Experimentally, LuCu5 (F-43m) has a formation enthalpy of -113 kJ/mol (give or take 0.02, by direct synthesis calorimetry). Calculations on AuBe5-type LuCu5 with r2SCAN meta-GGA yield an E_form of -0.18 eV/atom.
With r2SCAN meta-GGA, we obtain for rhombohedral V12Ni [R-3m, rhombohedral] (remark: the magnetic order is undecided) a net spin moment of 0.09 μB per atom.
Calculations on rhombohedral bismuth magnesium titanate (Bi2MgTiO6) [R3, rhombohedral] with r2SCAN meta-GGA yield a calculated Eg^dir of 3.22 eV.
Calculations on monoclinic K2CrO3 [C2/c, monoclinic] with r2SCAN meta-GGA yield a mass density of 3.22 g/cm³, a ΔE vs. competing phases of 11 meV atom⁻¹ and an atomisation energy per atom of 4.35 eV/atom.
With r2SCAN+rVV10, we obtain for triclinic Cu5Au4Al [P-1, triclinic] a degree of elongation of the equilibrium particle shape of 1.03, a flatness of the minimum-surface-energy crystal shape of 1.01, an area fraction of the dominant facet family in the Wulff shape of 17 %, an area-weighted mean surface energy from the Wulff construction of 1.51 J/m^2, an E_f of a 5 nm nanoparticle of 0.050 eV/atom and a Wulff shape sphericity Ψ of 0.94.
Calculations on orthorhombic K2CdO2 [Pbcn, orthorhombic] with r2SCANh yield a net spin moment of 0.00 μB per atom.
With r2SCAN+rVV10, we obtain for the (10-1) face of monoclinic CaGa(HAsO4)(AsO4)·2H2O [P21, monoclinic] a surface energy σ of 0.80 J/m^2.
With HSE06 hybrid DFT, we obtain for monoclinic indium tantalate (InTaO4) [C2/m, monoclinic] an E_form of -2.42 eV/atom.